First-principles data

Formula	Space group	Case	Functional	Remark	Result	experiment
MgZr3	I4/mmm	+1.5% biaxial strain in the (001) plane	r2SCAN+D3(BJ)	doubtful	average vF 2.385 10⁵ m/s	-
lithium tetraselenophosphate	Pmn2₁, orthorhombic	at p = 1.5 GPa	r2SCAN+D3(BJ)	-	mean electronic dielectric constant ε∞ 4.702; long-wavelength index of refraction (isotropic average) 2.168	-
Al₂NiAg₃La₂	P3m1, trigonal	-	DFT (PBEsol)	-	V/N 21.1 Å3/atom	-
RbBrF₂	P6₃/mmc, hexagonal	+2% biaxial (0001) strain at constant perpendicular cell length	AM05	-	energy relative to the unstrained structure 2.018 meV atom⁻¹; average in-plane stress (σxx + σyy)/2 (tensile > 0) 0.527 GPa	-
coesite (silica)	-	(010) in-plane biaxial strain of -0.5%	DFT (PBEsol)	without LO-TO splitting	top zone-centre optical mode 1199 cm⁻¹	unstrained SiO2 (rutile (stishovite), P42/mnm): highest zone-centre phonon 967 cm⁻¹ (Raman scattering)
ilmenite-type zinc metastannate	-	uniaxially strained by +1.2% along [0001]	r2SCAN meta-GGA	-	V/N 11.5 Å3/atom	-
Sn₂ZrS₄Se₂	P3m1, trigonal	at p = 4 GPa	HSE06+D3(BJ)	-	V/N 20.7 Å3/atom	-
CdLi₄N₂	R-3m, rhombohedral	-	r2SCAN+D3(BJ)	-	V/N 10.8 Å3/atom	-
InAu₂Hf	Fm-3m, cubic	-	vdW-DF2	-	density of states N(E) averaged over approximately EF ± 0.2 eV 0.435 states/eV per atom	-
Cs5HBr2F2	C2/m	-	DFT (PBEsol)	-	VRH shear modulus G 6.51 GPa; isotropic Young's modulus in the Voigt–Reuss–Hill (VRH) scheme 16.80 GPa; highest Γ-point phonon frequency of the simulation cell 579.2 cm⁻¹; Poisson's ratio (Voigt–Reuss–Hill average) 0.290; longitudinal acoustic velocity (polycrystalline average) 2.304 km s⁻¹; transverse sound velocity vt of the polycrystalline aggregate 1.252 km s⁻¹	-
CMn₂	P-3m1, trigonal	-	mBEEF	-	total magnetic moment per atom 1.76 μB/atom	-
ordered Al₀.₅Ga₀.₅N	P4/nmm, tetragonal	periodic 2/2 multilayer	r2SCAN meta-GGA	-	mass per unit volume 5.858 g/cm3; ⟨dNN⟩ 2.026 angstrom; unit-cell parameter a 2.921 angstrom; c lattice constant 8.288 angstrom; average bond length from Al to its 6 closest atoms 2.051 angstrom; average bond length from Ga to its 6 closest atoms 2.084 angstrom	-
ordered In₀.₂₅Al₀.₅Ga₀.₂₅As₀.₂₅Sb₀.₇₅	Pm, monoclinic	-	DFT-LDA	-	V/N 27.9 Å3/atom	-
HgLiNaSiSe₄	I-4, tetragonal	-	r2SCAN meta-GGA	-	V/N 26.1 Å3/atom	-
WSi₅C₆	P3m1, trigonal	-	HSE06 hybrid DFT	-	calculated E_gap 0.00 eV	-
Cu₂Mo	R-3m, rhombohedral	-	BEEF-vdW	-	density of states N(E) averaged over approximately EF ± 0.2 eV 0.685 states/eV per atom; average vF 5.673 10⁵ m/s	-
PbAg₂S₃	Cmc2₁, orthorhombic	-	HSE06 hybrid DFT	doubtful: the gap is so narrow that the bands may be crossed or inverted	calculated E_gap 0.11 eV	-
RuNi₃Mn₂Sc₂	Fmmm, orthorhombic	-	HSE06 hybrid DFT	-	ΔHf -0.50 eV atom⁻¹	-
GaAl₄As₂Bi₃	I-4m2, tetragonal	-	r2SCAN meta-GGA	-	direction-averaged hole mass mh (harmonic mean) 0.068 mₑ; VRH shear modulus G 31.78 GPa; isotropic Young's modulus in the Voigt–Reuss–Hill (VRH) scheme 79.76 GPa; elastic stiffness c11 103.7 GPa; elastic stiffness c12 19.82 GPa	-
AlW	P4/mmm, tetragonal	constrained to the TiAl lattice	HSEsol	-	density of states N(E) averaged over approximately EF ± 0.2 eV 0.584 states/eV per atom; average vF 7.271 10⁵ m/s	-
AlAg	Cmcm, orthorhombic	-	r2SCAN meta-GGA	-	mass per unit volume 6.704 g/cm3; ⟨dNN⟩ 2.625 angstrom; unit-cell parameter a 2.958 angstrom; lattice parameter b 10.46 angstrom; c lattice constant 4.317 angstrom; avg. NN distance at the Al site (7 neighbors) 2.798 angstrom	-
LuCsS₂O₈	P-3m1, trigonal	-	HSE06 hybrid DFT	-	calculated E_gap 7.36 eV	-
Ba₂HFCl₂	P-4m2, tetragonal	-	HSE06 hybrid DFT	-	calculated direct gap Eg,dir 5.116 eV	-
MoTa₄	R-3m, rhombohedral	-	HSE06 hybrid DFT	-	density of states N(E) averaged over approximately EF ± 0.2 eV 0.813 states/eV per atom	-